Ba2GaWO6 [R-3m] was studied in HSE06, where its calculated min. direct gap equals 1.24 eV.

SrBiO2(NO3) [Cm] was studied in HSE06, where its calculated min. direct gap equals 3.51 eV, its calculated fundamental gap including spin–orbit effects equals 3.27 eV and its calculated direct band gap with SOC equals 3.50 eV.

Na3Ce2NpTe6 [C2/m] was studied in HSE06, where its calculated min. direct gap equals 1.95 eV.

Within HSE06, KBr·H2O [Pmma] is found to have a calculated min. direct gap of 5.71 eV, a calculated fundamental gap including spin–orbit effects of 5.58 eV and a calculated direct band gap with SOC of 5.58 eV.

Cr2MoO6 [P42/mnm] was studied in HSE06, where its calculated min. direct gap equals 2.32 eV.

Within HSE06, C7H8N2O3S [P-1] is found to have a calculated min. direct gap of 3.58 eV and a calculated fundamental gap including spin–orbit effects of 3.33 eV.

Within r2SCAN+rVV10, monoclinic germanium monophosphide is found to have a calculated min. direct gap of 0.96 eV. In the lab, it shows a band gap of 0.9 eV.

Tl2CuPu3O12 [C2/m] was studied in HSE06, where its calculated min. direct gap equals 2.37 eV.

HfNF [P21/c] was studied in HSE06, where its calculated min. direct gap equals 4.15 eV, its calculated fundamental gap including spin–orbit effects equals 3.68 eV and its calculated direct band gap with SOC equals 4.13 eV.

Within GW (G0W0 from r2SCAN), rhombohedral CoZrF6 [R-3] is found to have a calculated min. direct gap of 6.24 eV, a calculated fundamental gap including spin–orbit effects of 6.18 eV, a Z factor at the valence band edge of 0.74 and a quasiparticle residue at the bottom of the conduction band of 0.74.

Within HSE06, CuZn2AlSe4 [I-42m] is found to have a calculated min. direct gap of 2.24 eV and a calculated fundamental gap including spin–orbit effects of 2.21 eV.

Within GW (G0W0 from r2SCAN), KHoS2 [R-3m] (remark: 4f levels left out) is found to have a calculated min. direct gap of 4.87 eV, a Z factor at the valence band edge of 0.78 and a quasiparticle residue at the bottom of the conduction band of 0.81.

Within r2SCAN, CaCm2S4 [I-42d] is found to have a calculated min. direct gap of 2.21 eV.

CuC2N8·H2O [C2/c] was studied in HSE06, where its calculated min. direct gap equals 4.40 eV.

Within HSE06, ZrRuTe [F-43m] is found to have a calculated min. direct gap of 1.75 eV, a calculated fundamental gap including spin–orbit effects of 1.70 eV and a calculated direct band gap with SOC of 1.70 eV.

Within r2SCAN+U, CsPu2Cl6 [C2/m] is found to have a calculated min. direct gap of 0.17 eV and a calculated fundamental gap including spin–orbit effects of 0.26 eV.

C12H11N3OS [P-1] was studied in HSE06, where its calculated min. direct gap equals 3.20 eV and its calculated fundamental gap including spin–orbit effects equals 3.20 eV.

Within HSE06, Nb2SeSBr2 [Imm2] is found to have a calculated min. direct gap of 0.88 eV and a calculated fundamental gap including spin–orbit effects of 0.88 eV.

Within HSE06, Li3Er2YSe6 [C2/m] (remark: 4f levels left out) is found to have a calculated min. direct gap of 3.01 eV.

Within HSE06, CsRaSiO3(OH) [P21] is found to have a calculated min. direct gap of 5.27 eV, a calculated fundamental gap including spin–orbit effects of 5.26 eV and a calculated direct band gap with SOC of 5.26 eV.

AgUSe3 [R-3] was studied in HSE06, where its calculated min. direct gap equals 1.62 eV.

Within HSE06, KFeNpN3 [P-1] is found to have a calculated min. direct gap of 0.98 eV.

zinc diphosphide [Pna2_1] was studied in HSE06, where its calculated min. direct gap equals 2.55 eV and its calculated fundamental gap including spin–orbit effects equals 2.16 eV. In experiments on ZnP2 (P41212), the band gap is 2.14 eV (300 K, indirect absorption edge). In experiments on ZnP2 (P43212), the smallest direct gap is 2.46 eV (at an unstated temperature).

Li6Be3(BO3)4 [P-1] was studied in r2SCAN, where its calculated min. direct gap equals 6.42 eV.